Computed values

[DFT-HSE06] CdO [Fm-3m], +2.4% biaxial strain in the (001) plane: mean atomic volume = 13.3 A^3/atom [lab value: unstrained CdO (Fm-3m): volume 12.94 Å³/atom (diffraction)]
[PET-OMAD-S (machine-learned potential)] ordered In0.5Ga0.5Sb0.5As0.5 [P4/nmm, No. 129]: mean atomic volume = 22.8 A^3/atom